Computed values

compound & space group & system & experimental value & functional & remark & result \\
\hline
antiperovskite Sc3InN & Pm-3m & -3% uniaxial strain along [111] & unstrained Sc3InN (Pm-3m): volume 17.60 Å³/atom (diffraction) & GGA-PBEsol & - & volume 16.9 A^3/atom \\
Ni2AgZn & P4/mmm & at 6 GPa & - & SOGGA & - & frequency of the lowest Γ-point optical mode (negative values denote imaginary frequencies) 149.6 cm-1 \\
Sc6TeSe12 & R-3, no. 148 & - & - & r²SCAN & - & electronic density of states near the Fermi level (within about 0.4 eV) 0.173 states/eV per atom \\
Mg2GeO4 & I-42d & - & Mg2GeO4 (Fd-3m): refractive index 1.769 (powder, at 589 nm, grain immersion in white light) & r²SCAN & - & average electronic part of the relative permittivity 2.846; directionally averaged long-wavelength refractive index 1.687; ne − no -0.011 \\
CeSH & P63/mmc & - & - & r²SCAN & - & magnetic moment 0.33 μB/atom \\
Ag4Pd4Ge & I4/mmm & - & - & MACE-MPA-0 (machine-learned potential) & - & bulk modulus B 107 GPa \\
ordered MgSe0.2Te0.8 & I-4m2, no. 119 & -3% (001) biaxial strain & - & GGA-PBEsol & - & static dielectric constant ε0 7.8 \\
FeB-type TiSi & Pnma & +1.12% shear strain between [100] and [010] & - & LDA & - & electronic density of states near the Fermi level (within about 0.2 eV) 0.316 states/eV per atom; strain energy 0.924 meV per atom; shear stress τ 1.861 GPa \\
GeS2 & I41/amd, no. 141 & - & GeS2 (phase not stated): cohesive energy 3.63 eV per atom (heats of formation) & AFQMC & - & cohesive energy (E_coh) 3.353 eV/atom \\
VSi2 & P6222, no. 180 & constrained to the HfSi2 lattice & - & rMS-RPBEl & - & electronic density of states near the Fermi level (within about 0.2 eV) 0.648 states/eV per atom \\
Mg2LaCdP3 & P63/mmc, no. 194 & - & - & r2SCAN+SOC & - & hole eff. mass (directional harmonic avg.) 0.304 mₑ \\
Sn3GeS2Se6 & P3m1 & -1.6% biaxial strain in the (0001) plane & - & MACE-MPA-0+D3(BJ) (machine-learned potential) & - & volume 23.4 A^3/atom \\
LiYI4 & C2/m, no. 12 & - & - & rVV10 & without LO-TO splitting & highest-frequency Γ mode without LO–TO splitting 225 cm-1 \\
Na2HOCl & P21/m, no. 11 & - & - & MACE-MPA-0 (machine-learned potential) & - & shear modulus (VRH average) 7.78 GPa; Hill-averaged Young's modulus 21.04 GPa; Poisson's ratio (Voigt–Reuss–Hill average) 0.353; longitudinal sound velocity vl (polycrystalline) 4.080 km/s; speed of sound (shear waves, polycrystal) 1.944 km/s; ΘD (elastic) 258.9 K \\
RuNiSn4 & R-3m, no. 166 & - & - & r²SCAN & - & volume 20.6 A^3/atom \\
PdSnSe3 & C2/m, no. 12 & - & - & r2SCAN+rVV10 & - & formation energy per atom -0.37 eV/atom \\